First-principles data

## RbScO2 (P63/mmc)
r²SCAN results
shear modulus: 63 GPa
Young's modulus: 158 GPa

## CeSb (Fm-3m)
r²SCAN results
shear modulus: 33 GPa
Young's modulus: 82 GPa

## Ba3Sn2S7 (P21/c, no. 14)
r2SCAN+rVV10 results
shear modulus: 16 GPa
Young's modulus: 41 GPa

## BeGeAs2 (I-42d, no. 122)
r²SCAN results
shear modulus: 58 GPa
Young's modulus: 140 GPa

## Mg2ZnSe2S (Cmc21, no. 36)
r²SCAN results
shear modulus: 21 GPa
Young's modulus: 57 GPa

## ThTiGe3 (P63/mmc)
r²SCAN results
shear modulus: 70 GPa
Young's modulus: 175 GPa

## Y2Zn2Te (R-3m)
r²SCAN results
shear modulus: 33 GPa
Young's modulus: 84 GPa

## C40 niobium digermanide
r²SCAN results
shear modulus: 117 GPa
Young's modulus: 280 GPa

## SrAuIn4 (Cmcm, no. 63)
r²SCAN results
shear modulus: 24 GPa
Young's modulus: 62 GPa

## HfTaC2 (R-3m)
r²SCAN results
shear modulus: 220 GPa
Young's modulus: 528 GPa
experiment: HfTaC2 (alloy, Fm-3m): Young's modulus = 559.3 GPa

## L12 Fe3Ge
r²SCAN results
shear modulus: 74 GPa
Young's modulus: 194 GPa

## Y2MnC4 (Ibam, no. 72)
r²SCAN results
shear modulus: 57 GPa
Young's modulus: 148 GPa

## ZnGaPS (R3m, no. 160)
r2SCAN+rVV10 results
shear modulus: 46 GPa
Young's modulus: 118 GPa

## TiNi4P2 (P42/mnm)
r²SCAN results
shear modulus: 78 GPa
Young's modulus: 209 GPa

## TiNiAu (I4mm, no. 107)
r²SCAN results
shear modulus: 64 GPa
Young's modulus: 173 GPa

## YTa2N4 (Pnma)
r²SCAN results
shear modulus: 142 GPa
Young's modulus: 356 GPa